Calculations on ScSCl (Pmmn, #59) with r2SCAN+rVV10 yield a calculated density of 2.71 g cm⁻³, an energy above the lowest-energy combination of other phases of -2 meV/atom and an energy of cohesion of 5.22 eV/atom.

Calculations on L12 CrPt3 (Pm-3m) with PBE yield a volume of 15.0 Å^3/atom. When CrPt3 (Pm-3m) is measured, the volume is 14.52 Å³/atom (diffraction).

Calculations on Ba6MnHg2Ge (P4/nmm) with r2SCAN yield a max. atomic moment of 3.90 Bohr magnetons, a μ_0M of 0.01 T and a magnetic energy difference ΔE = E_other − E_FM (lowest-energy other order) of -159 meV per magnetic atom.

Calculations on ZrMo2O8 (P-3m1) with r2SCAN+rVV10 yield a volume of 15.3 Å^3/atom. In the lab, ZrMo2O8 (C2/c) shows a volume of 13.00 Å³/atom (diffraction).